DFT results

GGA-PBEsol run on monoclinic Ca4 Se5 Sr2 Te1 in C2 finished: volume = 27.7 Å³/atom
r²SCAN run on orthorhombic Nb1 Pd2 in Immm, -1% biaxial strain in the (100) plane finished: volume = 15.4 Å³/atom
HSE06+D3(BJ) run on orthorhombic C1 N6 O1 in Pnma, at 4 GPa finished: volume = 11.1 Å³/atom; vs measured: C1 N6 O1 (Pnma) at ambient pressure: volume = 13.58 Å³/atom (150 K, diffraction)
DFT-LDA run on β-V₂O₅, -2.4% biaxial strain in the (001) plane finished: volume = 10.6 Å³/atom; vs measured: unstrained V2O5 (Pmmn): volume = 12.91 Å³/atom (diffraction)
PET-MAD-S 1.6 (machine-learned potential) run on orthorhombic Ba1 Cu1 Se3 Y1 in Cmcm finished: volume = 26.0 Å³/atom
LAK run on Ta2CrCo in Fm-3m finished: volume = 15.2 Å³/atom
r²SCAN run on orthorhombic Hf1 O4 Sn1 in Cmmm, -1.5% biaxial strain in the (001) plane finished: volume = 12.1 Å³/atom
r²SCAN run on MnFe2Ga in Fm-3m (remark: not the ground state; doubtful) finished: volume = 12.4 Å³/atom
HSE run on tetragonal Al2 Au3 In1 in P4/mmm finished: volume = 18.1 Å³/atom
GGA-PBEsol run on rhombohedral ordered Ga₀.₄Al₀.₆P in R3m, at 1 GPa finished: volume = 20.1 Å³/atom
BLYP run on cubic Ni4 Rh1 Ta1 in F-43m finished: volume = 12.9 Å³/atom
GGA-PBEsol run on hexagonal Ag4 Ca1 Ni1 in P-6m2 finished: volume = 18.7 Å³/atom